Calculations on Cd2HgSSe2 (P3m1, no. 156) with SevenNet-0 (machine-learned potential) (remark: without LO-TO splitting) yield a top optical phonon of 239 cm⁻¹.
Calculations on KY2FeO6 (R-3, no. 148) with PBEsol yield an elastic constant C44 of 31.99 GPa, a largest spin moment on one atom of 2.193 μB, a Poisson's ratio (Hill average) of 0.249, a longitudinal speed of sound in a polycrystal of 5.254 km/s, a transverse speed of sound in a polycrystal of 3.038 km/s and an elastic Debye temperature of 418.9 K.
Calculations on MnPtNi4 (Cmmm) (+0.75% uniaxial strain along [100]) with HSE12s yield a volume of 13.5 Å³ per atom.
Calculations on ordered Ba0.5Ca0.5Au2Si2 (Cmmm, no. 65) with PBEsol yield a density of states within about 0.2 eV of the Fermi level of 0.358 states/eV per atom.
With B1WC, we obtain for ordered Hf0.5Ti1.5GeC3 (P3m1, no. 156) a theoretical band gap of 1.70 eV.
With HSE06, we obtain for HfTaGaC (P-3m1) (-1% biaxial strain in the (11-20) plane) a volume of 14.9 Å³ per atom.
Calculations on Mg4RhAg (P4/mmm, no. 123) (under 4.5 GPa pressure) with PBEsol+DMFT yield a largest lasting moment of a d shell in the paramagnet of 0.016 μB, a largest instantaneous moment of a d shell of 0.920 μB and a mass enhancement of the quasiparticles of 1.019.
Calculations on NaYS2 (R-3m, no. 166) with PBEsol yield a volume of 22.1 Å³ per atom. As measured, it has a volume of 22.49 Å³/atom (302 K, diffraction).
With r2SCAN, we obtain for Hg2SnSiBi4 (I-4) an energy of formation of 0.19 eV per atom.
Calculations on Ga2Ge2O7 (C2/m) with LDA (remark: doubtful: it includes the strain energy of another functional's geometry) yield an energy of formation of -1.92 eV per atom.
With r2SCAN, we obtain for Ba2Rh2Zn (R-3m) a lattice constant a of 4.512 Å, a lattice constant c of 28.23 Å, a density of 5.464 g/cm³ and a mean distance to the nearest neighbour of 2.659 Å.
With PET-MAD-S 1.6 (machine-learned potential), we obtain for AgInSn (P42/mmc, no. 131) a shear modulus (Hill average) of 9.87 GPa, a Young's modulus (Hill average) of 28.03 GPa, an elastic constant C11 of 69.04 GPa, an elastic constant C12 of 55.16 GPa, an elastic constant C13 of 50.85 GPa and an elastic constant C33 of 74.02 GPa.
With SCAN+rVV10, we obtain for Ru3NiSi2 (P-4m2, no. 115) a volume of 13.8 Å³ per atom.
With PBEsol+D4, we obtain for KIBr2 (R-3m, no. 166) a hole mass (harmonic mean over directions) of 1.097 m_e, a shear modulus (Hill average) of 3.41 GPa, a Young's modulus (Hill average) of 9.41 GPa, an elastic constant C11 of 19.44 GPa and an elastic constant C12 of 14.04 GPa.
With HSE06, we obtain for BaCuZnGa2 (I-4m2) an energy of formation of -0.29 eV per atom.
Calculations on La3MoO6 (R-3, no. 148) with PBEsol+DMFT (remark: not the ground state) yield a largest lasting moment of a d shell in the paramagnet of 2.791 μB and a largest instantaneous moment of a d shell of 2.958 μB.
With MS-B86bl, we obtain for InAl2P3 (I-4m2, no. 119) a volume of 22.5 Å³ per atom.
With rev-vdW-DF2, we obtain for CaCd2ZnSe4 (R3m, no. 160) a volume of 28.9 Å³ per atom.
With HSE06, we obtain for LiInSb (P-3m1, no. 164) a volume of 27.5 Å³ per atom.
Calculations on Ag2CuSiTe4 (I-42m, no. 121) (+1% uniaxial deformation along [001]) with PET-OMAD-S (machine-learned potential) yield a volume of 28.0 Å³ per atom.
Calculations on Ga5BN6 (P3m1, no. 156) with AM05 yield a hole mass (harmonic mean over directions) of 0.513 m_e.
Calculations on MoPd4 (R-3m, no. 166) (biaxially strained by -1.5% in the (0001) plane) with MEAM (force field) yield a volume of 14.7 Å³ per atom.
Calculations on PbCd2SeTe2 (Cm, no. 8) with r2SCAN yield a theoretical band gap of 1.60 eV.
Calculations on ordered Ti2Sn0.5Ge0.5AsTe2 (I-42m, no. 121) (under 3 GPa pressure) with rVV10 yield a lowest optical phonon at the zone centre (negative if imaginary) of 66.43 cm⁻¹.